DFT results

* tetragonal YRu2P2 [I4/mmm, tetragonal]: r2SCAN enthalpy of formation -1.1 eV/atom
* PtGa [P63/mmc]: r2SCAN enthalpy of formation -0.7 eV/atom; vs measured: PtGa (P213): formation enthalpy -115 kJ/mol, or -0.594 eV per atom (give or take 0.024, by direct synthesis calorimetry)
* trigonal BiSnI [P3m1, trigonal], non-spin-polarized: r2SCAN+rVV10 enthalpy of formation -0.1 eV/atom
* LaAlSi [P4/nmm]: r2SCAN enthalpy of formation -0.5 eV/atom
* orthorhombic germanium monotelluride [Pmn2_1, orthorhombic]: r2SCAN+D4 enthalpy of formation 0.0 eV/atom; vs measured: GeTe (R3m): formation enthalpy -7.8 kcal/mol (298 K)
* monoclinic Mg3Co2O6 [C2/m, monoclinic]: r2SCAN enthalpy of formation -2.1 eV/atom
* alpha-mercury(I) molybdate: r2SCAN+rVV10 enthalpy of formation -1.4 eV/atom
* monoclinic CaTa3Mo2N4 [P2_1/m, monoclinic]: PBE enthalpy of formation -0.9 eV/atom
* trigonal Si3BC3P [P3m1, trigonal]: r2SCAN enthalpy of formation -0.3 eV/atom
* LiSrBi [Pnma]: HSE06+D3 enthalpy of formation -1.1 eV/atom
* hexagonal KPtSb [P6_3/mmc, hexagonal]: PBE enthalpy of formation -0.4 eV/atom
* Sr2BiTaO6 [R3]: PBE enthalpy of formation -2.5 eV/atom
* trigonal CsLi3O2 [P-3m1, trigonal]: r2SCAN enthalpy of formation -1.6 eV/atom
* LaRuSi [P4/nmm]: PBE enthalpy of formation -0.8 eV/atom
* trigonal Ge9As [P3m1, trigonal]: PBEsol enthalpy of formation 0.1 eV/atom
* huanzalaite (magnesium tungsten oxide): rev-vdW-DF2 enthalpy of formation -2.6 eV/atom; vs measured: formation enthalpy -1518.3 kJ/mol (298 K, drop solution calorimetry)
* Ba2Pd2Zn [C2/c]: r2SCAN enthalpy of formation -0.5 eV/atom
* RbGeBr3 [Cc]: r2SCAN+rVV10 enthalpy of formation -1.2 eV/atom
* rhombohedral Hf2TiSe2S4 [R-3m, rhombohedral]: r2SCAN enthalpy of formation -1.6 eV/atom
* orthorhombic RbLi3ZnO3 [Cmme, orthorhombic]: r2SCAN enthalpy of formation -1.8 eV/atom
* monoclinic K2Cu2GeS4 [P2/c, monoclinic]: r2SCAN enthalpy of formation -0.8 eV/atom
* trigonal ScHfV2Si2 [P-3m1, trigonal]: r2SCAN enthalpy of formation -0.5 eV/atom
* hexagonal Sc3Co2In4 [P-6, hexagonal]: r2SCAN enthalpy of formation -0.4 eV/atom
* orthorhombic Sr4Y6Pt7Si3 [Amm2, orthorhombic], non-spin-polarized: r2SCAN+rVV10 enthalpy of formation -1.0 eV/atom
* rhombohedral sodium tin tribromide [R-3, rhombohedral]: r2SCAN+rVV10 enthalpy of formation -1.2 eV/atom
* 3R-AgRhO2: r2SCAN enthalpy of formation -0.7 eV/atom
* trigonal Sr2PtI2 [P-3m1, trigonal]: rev-vdW-DF2 enthalpy of formation -1.3 eV/atom
* trigonal KNaBa2V2O8 [P-3m1, trigonal]: r2SCAN enthalpy of formation -2.8 eV/atom
* CuScS2 [P3m1]: r2SCAN+rVV10 enthalpy of formation -1.5 eV/atom
* tetragonal lanthanum fluoride sulfide [P4/nmm, tetragonal]: r2SCAN+rVV10 enthalpy of formation -3.5 eV/atom
* triclinic NpPuO6 [P-1, triclinic]: r2SCAN enthalpy of formation -2.8 eV/atom
* Ca2RuH6 [Fm-3m]: r2SCAN enthalpy of formation -0.7 eV/atom